formula & space group & case & method & remark & result & experiment \\
\hline
ZrSn$_2$PtSe$_8$ & - & isolated sheet, +0.75% biaxial strain in its plane & PBE0@PBE & - & conduction band minimum below the vacuum level 5.02 eV & - \\
cubic K$_2$AgFeF$_6$ & Fm-3m, cubic & - & LDA & doubtful: it includes the strain energy of another functional's geometry & ΔH$_f$ -2.54 eV atom⁻¹ & - \\
Ti3P-type Nb$_3$Si & P4$_2$/n, tetragonal & - & r²SCAN & - & cell volume per atom 17.0 A^3/atom & volume = 16.95 Å³/atom (diffraction) \\
cubic La$_2$TiCoO$_6$ & Fm-3m, cubic & at 8 GPa & TPSS & - & magnetization M 0.10 μ_B/atom & - \\
ScTaCd2As2 & F222 & on the lattice of ScTaGa2As2 & r²SCAN & - & calculated band gap 0.00 eV & - \\
YSeH & P-6m2 & +1.5% biaxial strain in the (0001) plane & LDA & - & calculated lowest direct bandgap 1.686 eV & - \\
rhombohedral YScO$_3$ & R32, rhombohedral & - & r2SCAN+rVV10 & doubtful: it includes the strain energy of another functional's geometry & ΔH$_f$ -3.90 eV atom⁻¹ & - \\
cubic BaPbO3 & Pm-3m & - & PBEsol & - & unit-cell edge length a 4.285 Å; mass density 8.287 g/cm^3; mean nearest-neighbour (NN) spacing 2.320 Å & a = 4.273 Å (cubic perovskite), density = 8.3 g/cm³ (perovskite) \\